Crystal  Symmetry  System  experiment  Theory  Result
ThCr2Si2-type BaRu2As2  I4/mmm  -  -  r²SCAN+rVV10  density 7.69 g/cm³; energy above competing phases -146 meV/atom; cohesive energy 5.16 eV/atom; states at Fermi level 0.33 per eV per atom
molybdenum selenide (MoSe2)  C2/m, No. 12  -  MoSe2 (2H, P63/mmc): band gap = 1.1 eV (bulk, indirect)  HSE06+D3  theoretical band gap 0.00 eV
Bi2MgO3(TeO3)  R3  -  -  DFT (r2SCAN)  static permittivity 14.1
LuGa2  Imma  -  -  DFT-PBEsol  coherence length without defects 2256 nm; product of λ and the phonons' mean square energy 98 meV²; London penetration depth without defects 53 nm; logarithmic mean energy of the phonons that couple 13.5 meV
InTeCl  C2/m, No. 12  -  -  DFT (r2SCAN)  electronic permittivity 5.57
TaNbO3Cl4  P1  -  -  r²SCAN+D4  density 3.87 g/cm³; energy above competing phases 13 meV/atom
defect chalcopyrite CdAl2Te4  -  -  -  r²SCAN, of the electrons alone, at long wavelengths  birefringence 0.008; refractive index 2.677
rubidium silver rhodium iodide (Rb2AgRhI6)  P-3m1, No. 164  -  -  r²SCAN+rVV10  density 5.02 g/cm³; energy above competing phases 55 meV/atom; cohesive energy 2.77 eV/atom
AcHO  R-3m, No. 166  -  -  hybrid DFT (HSE06)  theoretical least direct gap 4.85 eV
TlSeH  P4/nmm, No. 129  -  -  DFT (r2SCAN)  density-of-states mass of the electrons 0.57 mₑ; electron mass in the lightest direction 0.26 mₑ; electron mass in the heaviest direction 0.78 mₑ; electrons' distance to the next band at their edge 0.41 eV; density-of-states mass of the holes 0.86 mₑ; hole mass in the lightest direction 0.28 mₑ
palladium antimonide (PdSb2)  Fm-3m, No. 225  wavelength: 633, thickness: 10  -  DFT-PBEsol  chroma C* 6; share of sunlight that a flat surface absorbs 30 %; transmittance of daylight through a film 10 nm thick 16 %; width of the hyperbolic range of photon energy 0.00 eV; contrast of the reflectance between polarisations at 633 nm 0 points; mean absorption of a small sphere in water from 400 to 700 nm 14.5 μm² per μm³
Ge2Br  P-3m1  -  -  r²SCAN+D4, averaged at 300 K  mean hole mass 0.46 mₑ
Ca-Mg-Zn compound CaMgZn4  F-43m, No. 216  -  -  DFT (r2SCAN)  net moment 0.00 μB per atom
MgTeO4  Cmmm, No. 65  compare: structure  -  RPBE against the same structure  energy in RPBE above the lower structure in its try's report 15 meV per atom
gittinsite (CaZrSi2O7)  -  -  -  DFT (r2SCAN)  net moment 0.00 μB per atom
scandium molybdenum silicide (ScMoSi)  P4/nmm, No. 129  -  -  DFT-PBEsol  density 5.56 g/cm³; states at Fermi level 0.71 per eV per atom
sodium beryllium titanium oxide (Na2BeTiO4)  Pc, No. 7  -  -  hybrid DFT (HSE06)  theoretical least direct gap 6.15 eV
strontium beryllium oxide (SrBe3O4)  R3, No. 146  -  -  DFT (r2SCAN)  static permittivity 8.3
GeO2  I-42d, No. 122  -  GeO2 (rutile, P42/mnm): band gap = 4.68 eV (10 K, optical absorption)  hybrid DFT (HSE06)  theoretical least direct gap 6.05 eV
Ba2SnBrF5  P4mm, No. 99  -  -  DFT (r2SCAN)  energy of formation -3.37 eV per atom
SrRh3Tl5  P6/mmm  -  -  DFT (r2SCAN)  volume 24.5 Å³ per atom
SnGeS2  Pmc21  -  -  hybrid DFT (HSE06)  theoretical least direct gap 1.90 eV; density 4.55 g/cm³; energy above competing phases 45 meV/atom
Lu3In3GeF22  R-3  -  -  DFT (r2SCAN)  volume 15.6 Å³ per atom
Zr-Ga-Al compound ZrGa2Al  I4/mmm, No. 139  -  -  DFT (r2SCAN)  volume 17.0 Å³ per atom